First-principles data

At the LDA level, Cu2Sb-type manganese aluminum germanide shows a DOS within ~0.4 eV of EF of 0.463 states/eV per atom, a spin polarization around the Fermi energy of 3.61 % and a largest local magnetic moment (spin contribution) of 2.418 μ_B. Experiment gives it an ordered moment of 1.4 μB (powder, for Mn, neutron diffraction).
At the r2SCAN level, a germanium-for-carbon substitution (Ge_C) in AlC2HfTa2 (space group P63/mmc) (1 in 16) shows a DOS within ~0.4 eV of EF of 0.270 states/eV per atom.
At the PBEsol level, a neutral Ir-on-Pt antisite in Mo6IrPt (space group Pm-3) (32-atom cell) shows a DOS within ~0.4 eV of EF of 1.066 states/eV per atom.
According to PBEsol, a magnesium-for-scandium substitution (Mg_Sc) (site 2 of 3) in LaSc3Zn4 (space group P4/mmm) (1 in 12) has a DOS within ~0.4 eV of EF of 0.878 states/eV per atom.
At the BEEF-vdW level, a neutral manganese antisite on the rhodium site (Mn_Rh) (next to 6 Ga and 2 Mn) in Ga2MnRh3 (space group P-3m1) (36-atom cell) shows a DOS within ~0.4 eV of EF of 0.369 states/eV per atom, a spin polarization around the Fermi energy of 6.59 %, a net spin magnetisation per cell of 29.74 μ_B and a largest local magnetic moment (spin contribution) of 3.651 μ_B.
According to r2SCAN, Al12Co2Ni (space group C2/m) has a DOS within ~0.4 eV of EF of 0.371 states/eV per atom.
According to BLYP, a neutral cobalt antisite on the gallium site (Co_Ga) in Co2Ga2Sr (space group I4/mmm) (25-atom cell) has a DOS within ~0.4 eV of EF of 0.863 states/eV per atom, a spin polarization around the Fermi energy of -20.87 %, a net spin magnetisation per cell of 3.813 μ_B and a largest local magnetic moment (spin contribution) of 1.374 μ_B.
At the r2SCAN+rVV10 level, a neutral Sc vacancy (12-fold site) in Sc4ZrCu (space group P4/mmm) (24-atom cell) shows a DOS within ~0.4 eV of EF of 1.211 states/eV per atom.
According to r2SCAN, a neutral Ag vacancy in ScZrIrAg (space group F-43m) (32-atom cell) has a DOS within ~0.4 eV of EF of 0.706 states/eV per atom.
According to OFR2, a neutral copper antisite on the manganese site (Cu_Mn) in Cu3LiMnSe4 (space group P-43m) (36-atom cell) has a DOS within ~0.4 eV of EF of 0.570 states/eV per atom, a spin polarization around the Fermi energy of 37.80 %, a net spin magnetisation per cell of 7.604 μ_B and a largest local magnetic moment (spin contribution) of 3.174 μ_B.
According to BEEF-vdW, Hf3MnN (space group Cmcm) has a DOS within ~0.4 eV of EF of 0.873 states/eV per atom.
According to PBEsol, a neutral vacant niobium site (Va_Nb) (site 2 of 2) in N7Nb3Ti4 (space group C2/m) (42-atom cell) has a DOS within ~0.4 eV of EF of 0.369 states/eV per atom.
According to HSE06, an antimony-for-germanium substitution (Sb_Ge) in Ge2Se3SnY6 (space group P-1) (1 in 6) has a DOS within ~0.4 eV of EF of 0.150 states/eV per atom.
According to BEEF-vdW, a neutral vacant iridium site (Va_Ir) (next to 3 Ca and 6 Sn) in CaIrSn (space group P31m) (27-atom cell) has a DOS within ~0.4 eV of EF of 0.575 states/eV per atom.
According to HSE06, Ag2Ba2Sr (space group P4/mbm) has a DOS within ~0.4 eV of EF of 0.637 states/eV per atom.
According to r2SCAN+SOC, an indium-for-magnesium substitution (In_Mg) (13-fold site) in Bi4Mg4Pd5 (space group R3m) (6.25% In) has a DOS within ~0.4 eV of EF of 0.345 states/eV per atom.
According to HISS, an indium-for-iridium substitution (In_Ir) in AgIrSc2 (space group P4/mmm) (1 in 8) has a DOS within ~0.4 eV of EF of 0.429 states/eV per atom.
According to HSE06, a neutral V vacancy in VB3 (space group R-3m) (32-atom cell) has a DOS within ~0.4 eV of EF of 0.217 states/eV per atom.
At the mBEEF level, a palladium-for-iridium substitution (Pd_Ir) (site 1 of 2) in Al16Ir7Ti6 (space group Fm-3m) (1 in 7) shows a DOS within ~0.4 eV of EF of 0.435 states/eV per atom.
According to LDA, Ag2In9Pb (space group C2/m) (far pair) has a DOS within ~0.4 eV of EF of 0.422 states/eV per atom.
At the MS-B86bl level, UPtGa5 (space group P4/mmm) (remark: not the ground state) shows a DOS within ~0.4 eV of EF of 0.923 states/eV per atom.
At the HSE12s level, Sc8As3PTe3 (space group R-3m) shows a DOS within ~0.4 eV of EF of 0.434 states/eV per atom.
According to r2SCAN, an arsenic-for-selenium substitution (As_Se) (next to 1 V and 2 Zr) in Se4VZr (space group P2/m) (25% As) has a DOS within ~0.4 eV of EF of 0.483 states/eV per atom, a spin polarization around the Fermi energy of 44.88 %, a net spin magnetisation per cell of 0.606 μ_B and a largest local magnetic moment (spin contribution) of 0.983 μ_B.
According to HSE06, a nitrogen-for-tellurium substitution (N_Te) (12-fold site) in keithconnite (Pd20Te7) (1 in 7) has a DOS within ~0.4 eV of EF of 0.367 states/eV per atom.